Calculated properties

GGA-PBEsol gives Mg2AsCl (R3m, rhombohedral) (remark: without LO-TO splitting) a highest Γ-point phonon frequency of 324 cm^-1.
GGA-PBEsol gives LiBSiS4 (I-4, tetragonal) (remark: without LO-TO splitting) a highest Γ-point phonon frequency of 662 cm^-1.
SevenNet-l3i5 (machine-learned potential) gives CdTiH3F3 (Pmmm) (remark: doubtful: it relaxed to a cell whose proportions differ from the given one's by over 8%; without LO-TO splitting) a highest Γ-point phonon frequency of 972 cm^-1.
PET-OMAD-S (machine-learned potential) predicts that cubic lanthanum aluminum oxide (Pm-3m, cubic) (remark: without LO-TO splitting) has a highest Γ-point phonon frequency of 651 cm^-1.
MACE-MPA-0 (machine-learned potential) predicts that InAuSb2 (C2/m, monoclinic) (remark: without LO-TO splitting) has a highest Γ-point phonon frequency of 127 cm^-1.
GGA-PBE gives Heusler AuAgZn2 (+1.6% (001) biaxial strain) (remark: without LO-TO splitting) a highest Γ-point phonon frequency of 177 cm^-1.
In the lab, HgTe (zinc blende, F-43m) shows a highest zone-centre phonon of 116 cm⁻¹ (film, 1.5 K, resonant Raman scattering). PET-MAD-S 1.6+D3(BJ) (machine-learned potential) gives wurtzite HgTe (P63mc) (-1.5% biaxial strain in the (11-20) plane) (remark: without LO-TO splitting) a highest Γ-point phonon frequency of 146 cm^-1.
Measurements on unstrained Cu2O (cuprite, Pn-3m) find a highest zone-centre phonon of 605 cm⁻¹ (single crystal, infrared reflectance with Kramers-Kronig transformation). PET-OMat-S (machine-learned potential) gives dicopper oxide (Pn-3m, cubic) (biaxially strained by +1.5% in the (001) plane, cell otherwise fixed) (remark: without LO-TO splitting) a highest Γ-point phonon frequency of 591 cm^-1.
As measured, CuO (monoclinic tenorite, C2/c) has a highest zone-centre phonon of 633.5 cm⁻¹ (powder, in situ Raman). GGA-PBE predicts that copper(II) oxide (Fm-3m, cubic) (remark: without LO-TO splitting) has a highest Γ-point phonon frequency of 348 cm^-1.
SevenNet-l3i5 (machine-learned potential) predicts that HfTi2O6 (C222, orthorhombic) (remark: without LO-TO splitting) has a highest Γ-point phonon frequency of 960 cm^-1.
PET-MAD-S 1.6 (machine-learned potential) gives Ba2SnS4 (Ama2) (remark: without LO-TO splitting) a highest Γ-point phonon frequency of 344 cm^-1.
GGA-PBEsol gives hexagonal close-packed osmium (biaxially strained by +2.25% in the (0001) plane, cell otherwise fixed) (remark: without LO-TO splitting) a highest Γ-point phonon frequency of 208 cm^-1.
r²SCAN predicts that ordered Mg0.5Zn0.5O (Cmmm, orthorhombic) (-1.6% (001) biaxial strain) (remark: without LO-TO splitting) has a highest Γ-point phonon frequency of 613 cm^-1.
vdW-DF-cx predicts that BaMgGe (F-43m, cubic) (remark: without LO-TO splitting) has a highest Γ-point phonon frequency of 190 cm^-1.
GFN1-xTB (tight binding) gives ordered Ge0.625Si0.375 (P3m1, trigonal) (-2.4% [11-20] uniaxial strain) (remark: without LO-TO splitting) a highest Γ-point phonon frequency of 443 cm^-1.
RPBE gives ScCu2 (I4/mmm) (remark: without LO-TO splitting) a highest Γ-point phonon frequency of 238 cm^-1.
As measured, CuCl (F-43m) has a highest zone-centre phonon of 173 cm⁻¹ (single crystal, 80 K, Raman). PBE+D3 gives wurtzite cuprous chloride (P63mc, hexagonal) (remark: without LO-TO splitting) a highest Γ-point phonon frequency of 268 cm^-1.
PET-OMAD-S (machine-learned potential) predicts that HfGa8 (I4/mmm) (remark: without LO-TO splitting) has a highest Γ-point phonon frequency of 157 cm^-1.
Measurements on GaN (P63mc) find a highest zone-centre phonon of 692 cm⁻¹ (300 K, inelastic x-ray scattering). GFN1-xTB (tight binding) gives wurtzite gallium(III) nitride (P63mc, hexagonal) (remark: without LO-TO splitting) a highest Γ-point phonon frequency of 461 cm^-1.
SevenNet-0 (machine-learned potential) gives NbNi (P-6m2) (remark: without LO-TO splitting) a highest Γ-point phonon frequency of 232 cm^-1.
GGA-PBEsol predicts that a 2D form of molybdenum(IV) sulfide (uniaxially strained by +1.5% along a shortest lattice vector) (remark: without LO-TO splitting) has a highest Γ-point phonon frequency of 472 cm^-1.
PET-OMAD-S (machine-learned potential) predicts that rock-salt TiN (Fm-3m) (+2.25% biaxial strain in the (001) plane) (remark: without LO-TO splitting) has a highest Γ-point phonon frequency of 554 cm^-1.
PET-OMAD-S (machine-learned potential) predicts that Cd6ZnSeTe6 (Cm, monoclinic) (remark: without LO-TO splitting) has a highest Γ-point phonon frequency of 180 cm^-1.
MACE-MPA-0 (machine-learned potential) gives ZrSiN2O (Cc, monoclinic) (using the GeSiN2O cell parameters) (remark: without LO-TO splitting) a highest Γ-point phonon frequency of 1125 cm^-1.
PET-MAD-S 1.6 (machine-learned potential) predicts that Ag5CuSn2 (Pmm2) (remark: without LO-TO splitting) has a highest Γ-point phonon frequency of 160 cm^-1.
PET-OMAD-S (machine-learned potential) gives TiMoN2 (P-6m2, hexagonal) (under an applied pressure of 4 GPa) (remark: without LO-TO splitting) a highest Γ-point phonon frequency of 663 cm^-1.
GGA-PBEsol predicts that In2GaAs2Sb (Imm2, orthorhombic) (remark: without LO-TO splitting) has a highest Γ-point phonon frequency of 245 cm^-1.
In experiments on unstrained TiO2 (rutile, P42/mnm), the highest zone-centre phonon is 826 cm⁻¹ (Raman). r²SCAN predicts that rutile TiO2 (P42/mnm) (-1.6% uniaxial strain along [001]) (remark: without LO-TO splitting) has a highest Γ-point phonon frequency of 815 cm^-1.
GFN1-xTB (tight binding) gives ordered Si0.5Ge0.25Sn0.25 (Pmm2, orthorhombic) ([100]–[001] shear strain: +4.5%) (remark: without LO-TO splitting) a highest Γ-point phonon frequency of 459 cm^-1.
GGA-PBE predicts that vanadium monocarbide (Fm-3m, cubic) (using the TiC cell parameters) (remark: without LO-TO splitting) has a highest Γ-point phonon frequency of 402 cm^-1.
GFN1-xTB (tight binding) gives GaAl6P7 (R3m, rhombohedral) (remark: without LO-TO splitting) a highest Γ-point phonon frequency of 421 cm^-1.
In experiments on unstrained SrTiO3 (cubic perovskite, Pm-3m), the highest zone-centre phonon is 546 cm⁻¹ (earlier experimental reports). GGA-PBE predicts that cubic perovskite strontium titanium oxide (+1% (110) biaxial strain) (remark: without LO-TO splitting) has a highest Γ-point phonon frequency of 506 cm^-1.